Crystal  Space group  Case  Theory  Remark  Result  measured
BiIn$_{3}$Se$_{6}$  P2$_{1}$/m  -  hybrid DFT (HSE06)  -  calculated width of the largest electronic gap close to E$_{F}$ 1.792 eV; calculated energy gap between occupied and unoccupied states 1.792 eV  -
Al$_{3}$Cu$_{3}$Ir$_{2}$  P3m1  -  SevenNet-0 (machine-learned potential)  without LO-TO splitting  highest optical phonon frequency at Γ 325 1/cm  -
InPt$_{4}$(001)  Imma  13.9 Å film  DFT (r2SCAN)  -  nearest-neighbor distance averaged over all atoms 2.695 Å; film thickness measured between the outermost atomic centers 12.25 Å; separation of the closest pair of atoms 2.637 Å  -
NbTi3O8  Cm  N substituting for O (site 3 of 8), 1 in 24  DFT (r2SCAN)  -  electronic density of states near the Fermi level (within about 0.4 eV) 0.382 states/eV per atom  -
Cu$_{2}$GePd$_{6}$(001)  C2/m  15.4 Å film  hybrid DFT (HSE06)  doubtful: it includes the strain energy of another functional's geometry  surface energy σ 1.62 J/m²  -
WRhNi2  P4/mmm  -  DFT-PBEsol  -  electronic density of states near the Fermi level (within about 0.4 eV) 1.062 states/eV per atom  -
Ir4Pd5  I4/mmm  -  DFT-PBEsol  -  average volume per atom 14.2 Å³ per atom  -
chalcopyrite-type P$_{2}$SiZn  -  Mn$_{Si}$, 1 in 10  DFT (r2SCAN)  -  unit cell dimension a 5.352 Å; c 10.60 Å; average distance from the dopant site to its 4 nearest neighbors 2.308 Å; per-atom volume change ΔV/V$_{0}$ 0.346 %  -
Ga$_{3}$Mg$_{3}$Pd$_{2}$Rh  P-62m  In$_{Mg}$, 1 in 9  hybrid DFT (HSE06)  -  electronic density of states near the Fermi level (within about 0.4 eV) 0.319 states/eV per atom  -
Ag$_{3}$Ba$_{2}$Ga$_{4}$Pd  P-4m2  -  PET-MAD-S 1.6 (machine-learned potential)  -  average volume per atom 22.9 Å³ per atom  -
Pb$_{2}$S$_{3}$Se$_{3}$Sn$_{4}$(10-10)  P-3m1  3.6 Å film  DFT (LDA)  -  EA 4.15 eV  -
Hf2VZn  P4/mmm  (110) surface, 11.6 Å film  DFT-PBEsol  -  nearest-neighbor distance averaged over all atoms 2.717 Å; film thickness measured between the outermost atomic centers 9.306 Å; separation of the closest pair of atoms 2.613 Å  -
RbKZn2P2  P-3m1  (11-20) surface, 8.1 Å film  hybrid DFT (HSE06)  -  ionization potential 3.99 eV  -
LaCoIn5  P4/mmm  Fe substituting for Co, 1 in 4  DFT (r2SCAN)  doubtful  substitutional energy 0.22 eV  -
Hf$_{2}$SSe$_{7}$Ti$_{2}$  P3m1  Sc$_{Ti}$ (site 2 of 2), 12.5% Sc  DFT (r2SCAN)  doubtful: the average over energy may be far from the value at the Fermi level itself, and can even change the other way  electronic density of states near the Fermi level (within about 0.4 eV) 0.154 states/eV per atom  -
Mg3Al13  Amm2  neutral Al vacancy (site 7 of 7), 32-atom cell  v2-sregTM  doubtful: the k-mesh, or the interpolation on it, may be too coarse  electronic density of states near the Fermi level (within about 0.4 eV) 0.369 states/eV per atom  -
BaO$_{4}$SnSr  Cmcm  -  DFT-PBEsol  -  calculated width of the largest electronic gap close to E$_{F}$ 2.817 eV; calculated energy gap between occupied and unoccupied states 2.817 eV  -
YCu2Al3  P6/mmm  -  GAM  -  electronic density of states near the Fermi level (within about 0.4 eV) 0.269 states/eV per atom  -
Ca$_{2}$Cu$_{4}$Ga$_{3}$Si  P-4m2  Au$_{Cu}$ (site 1 of 3), 12.5% Au  hybrid DFT (HSE06)  -  electronic density of states near the Fermi level (within about 0.4 eV) 0.336 states/eV per atom  -
Mg2GaGe  P21/m  (010) surface, 7.9 Å film  r2SCAN+SOC  -  work function 4.18 eV  -
orthorhombic N$_{2}$SiZn  -  Fe$_{Si}$, 12.5% Fe  vdW-DF-cx  doubtful  calculated width of the largest electronic gap close to E$_{F}$ 0.792 eV  -
Co$_{14}$IrNi  P4/mmm  Ga$_{Co}$ (site 5 of 5), 1 in 28  DFT (r2SCAN)  -  electronic density of states near the Fermi level (within about 0.4 eV) 0.794 states/eV per atom; near-E$_{F}$ spin polarization -64.98 %; largest on-site spin moment 1.998 μB  -
ordered Zr$_{0.8}$Ti$_{0.2}$In  P4/mmm  -  DFT (r2SCAN)  -  unit cell dimension a 3.113 Å; c 22.01 Å  -
K$_{2}$Na$_{2}$O$_{4}$Th(001)  C2/m  21.3 Å film  DFT (r2SCAN)  -  surface energy σ 0.33 J/m²  -
AlIn$_{2}$Sc$_{3}$  P4/mmm  Ge$_{In}$, 1 in 8  DFT (r2SCAN)  -  unit cell dimension a 3.153 Å; c 12.64 Å; average distance from the dopant site to its 12 nearest neighbors 3.084 Å; per-atom volume change ΔV/V$_{0}$ -1.540 %  -
As$_{5}$BiY$_{6}$  C2/m  O$_{i}^{0}$, 36-atom cell, from the pure elements  DFT-PBEsol  -  E$_{f}$ -1.85 eV  -
AgIn2  Fm-3m  neutral In-on-Ag antisite, 24-atom cell  HISS  doubtful  electronic density of states near the Fermi level (within about 0.4 eV) 0.338 states/eV per atom  -
TaCo5Al4  P4/mmm  (110) surface, 7.9 Å film  DFT-PBEsol  -  surface energy σ 2.54 J/m²  -
Co$_{4}$Cu  I4/mmm  -  PBEsol+SOC  -  electronic density of states near the Fermi level (within about 0.4 eV) 1.150 states/eV per atom; largest on-site spin moment 1.609 μB; maximum absolute site-resolved orbital moment m$_{orb}$ 0.077 μB  -
triclinic CaGe$_{2}$O$_{5}$  -  Mn$_{Ge}$ (site 3 of 3), 1 in 8  hybrid DFT (HSE06)  -  calculated width of the largest electronic gap close to E$_{F}$ 2.725 eV; calculated energy gap between occupied and unoccupied states 2.725 eV; net spin magnetisation per cell 3 μB; largest on-site spin moment 2.513 μB  -
GeInNi  F-43m  -  DFT-PBEsol  -  calculated energy gap 0.00 eV  -
O$_{2}$SrZn  Pnma  -  SevenNet-0 (machine-learned potential)  -  average volume per atom 14.3 Å³ per atom  volume 13.90 Å³/atom (diffraction)